formula; symmetry; system; theory; result; measured
PbBi2NiO6; P21/c; -; r2SCAN+rVV10; calculated minimum vertical gap between the valence and conduction bands 1.61 eV; -
ZnZr8N4; I4/m; dilute Pd solute; r²SCAN; "E_sol(Pd) -1.09 eV; solution energy of Pd at the solubility limit 0.27 eV; ΔV per Pd atom -3.0 Å3"; -
Ba3Bi5; Fdd2; -; r²SCAN; E_f -0.89 eV/atom; -
Ta4Ni2C(111); Fd-3m; -; the study of adsorption in BEEF-vdW (on RPBE's structures); σ(E_ads) of CO from the BEEF-vdW ensemble 0.23 eV; -
SrPt3O6; Cmmm; -; r²SCAN; total magnetic moment per atom 0.00 μB/atom; -
CaPdPb; Pnma; (110) surface; r2SCAN+rVV10; surface energy σ 1.00 J/m2; -
Ba2IrO4; I4/mmm; neutral O vacancy; r2SCAN with the RPA's correction; O vacancy formation energy with RPA correction 3.12 eV; -
C6H18B10O2(110); P-1; -; r2SCAN+rVV10; surface energy σ 0.12 J/m2; -
bilayer manganite Sr2NdMn2O7; -; -; r²SCAN; "shear modulus G 90 GPa; Young's modulus 228 GPa"; -
Ti2CN; P4/mmm; Hf as a dilute alloying solute; r²SCAN; "E_sol(Hf) -1.93 eV; solution energy of Hf at the solubility limit 0.30 eV; ΔV per Hf atom 5.1 Å3"; -
CeInSb2; C2221; -; r2SCAN+rVV10; K_0 58 GPa; -
chalcopyrite CuInSe2; I-42d; -; r²SCAN; "density ρ 5.68 g/cm^3; formation energy with respect to competing phases -35 meV atom⁻¹; cohesive energy 3.40 eV/atom; D(E_F) 0.00 per eV per atom"; density 5.77 g/cm³ (chalcopyrite), cohesive energy 3.239 eV per atom (mass spectrometry)
Lu7Bi8MnO32; C2; -; B3LYP; volume per atom 13.6 Å³/atom; -
Na2Zn(PO4)(OH); P21/c; -; r²SCAN; "density ρ 3.16 g/cm^3; formation energy with respect to competing phases -8 meV atom⁻¹; cohesive energy 4.44 eV/atom"; -
RbCdAuS2; Pcca; -; r²SCAN; volume per atom 27.7 Å³/atom; volume 27.03 Å³/atom (diffraction)
Bi2Ga4O9; P21212; -; r²SCAN; "shear modulus G 57 GPa; Young's modulus 144 GPa"; -
Tm2Te5; Cmcm; -; r2SCAN+D4; volume per atom 28.9 Å³/atom; -
ScCu3Al2; P63/mmc; -; r²SCAN; "signed spin polarisation of the current (majority +, minority −) 0.00 %; lowest Drude plasma frequency in any crystal direction 2.75 eV; max. eigenvalue of the ω_p tensor 5.46 eV; ρ × λ 15.4 10⁻¹⁶ Ω m²; ρ × λ (best axis) 11.4 10⁻¹⁶ Ω m²; highest ρλ among the transport axes 50.6 10⁻¹⁶ Ω m²"; -
K2PbO3; Cmc21; -; evGW0 from r2SCAN; smallest direct gap from eigenvalue self-consistent GW0 3.83 eV; -
Ag2InBSe4; I-4; -; r²SCAN; E_f -0.33 eV/atom; -
Ni2GeSi; P21/m; (001) surface, no spin; r²SCAN; surface energy σ 1.43 J/m2; -
CdSiAsP; I212121; -; r2SCAN+rVV10; volume per atom 22.3 Å³/atom; -
Cu4Ge; I4/m; wavelength: 633, thickness: 10; r2SCAN, from the optical spectrum; ħω_p (Drude) 7.25 eV; -
HfNbC; Imma; -; r²SCAN; K_0 179 GPa; -